Calculated properties

r2SCAN gives tetragonal tungsten silicide (WSi) [P4/nmm, No. 129] (+2% [100] uniaxial strain, lateral dimensions fixed) (remark: without LO-TO splitting) a top zone-centre optical mode of 378 cm-1.
r2SCAN gives cubic BaSrMgMoO6 [F-43m, No. 216] (remark: without LO-TO splitting) a top zone-centre optical mode of 808 cm-1.
PET-OMat-S (machine-learned potential) gives rhombohedral niobium tungsten boride (Nb2WB6) [R-3m, No. 166] (remark: without LO-TO splitting) a top zone-centre optical mode of 815 cm-1.
PBEsol gives hexagonal Zr3Pt2PdZn3 intermetallic [P-62m, No. 189] (remark: without LO-TO splitting) a top zone-centre optical mode of 211 cm-1.
PET-OMat-S (machine-learned potential) predicts that rhombohedral Sc2SbTe [R3m, No. 160] (remark: without LO-TO splitting) has a top zone-centre optical mode of 219 cm-1.
r2SCAN predicts that rhombohedral titanium tin nitride (Ti2SnN) [R-3m, No. 166] (remark: without LO-TO splitting) has a top zone-centre optical mode of 583 cm-1.
WC gives CuInTe2 [I-42d] (remark: without LO-TO splitting) a top zone-centre optical mode of 177 cm-1.
r2SCAN predicts that rhombohedral CdAl4As4S [R3m, No. 160] (remark: without LO-TO splitting) has a top zone-centre optical mode of 457 cm-1.
r2SCAN+D3(BJ) predicts that monoclinic calcium lead bromide (Ca2PbBr6) [C2/m, No. 12] (biaxial ε_∥ = +1.2%, (001) plane) (remark: without LO-TO splitting) has a top zone-centre optical mode of 228 cm-1.
PBEsol predicts that tetragonal zirconium gold germanide (Zr4AuGe) [I422, No. 97] (remark: without LO-TO splitting) has a top zone-centre optical mode of 230 cm-1.
PBEsol predicts that rhombohedral BaTiO3 [R3m] (+1.6% biaxial strain in the (11-20) plane, other dimensions held) (remark: without LO-TO splitting) has a top zone-centre optical mode of 535 cm-1. As measured, unstrained BaTiO3 (R3m) has a highest zone-centre phonon of 522 cm⁻¹ (single crystal, Raman scattering).
PBEsol+D3(BJ) gives cubic sodium barium arsenide (NaBaAs) [F-43m, No. 216] (remark: doubtful; without LO-TO splitting) a top zone-centre optical mode of 156 cm-1.
r2SCAN gives orthorhombic Pb2Sb2O4BrCl [Amm2, No. 38] (-0.8% [001] uniaxial strain) (remark: without LO-TO splitting) a top zone-centre optical mode of 569 cm-1.
r2SCAN predicts that tetragonal SbSeO [I4/mmm, No. 139] (remark: without LO-TO splitting) has a top zone-centre optical mode of 383 cm-1.
HSE12s predicts that tetragonal sodium strontium tin telluride (Na2SrSnTe4) [I-42m, No. 121] (remark: without LO-TO splitting) has a top zone-centre optical mode of 192 cm-1.
PET-OMat-S (machine-learned potential) predicts that SrMn2P2 [P-3m1] (remark: without LO-TO splitting) has a top zone-centre optical mode of 379 cm-1.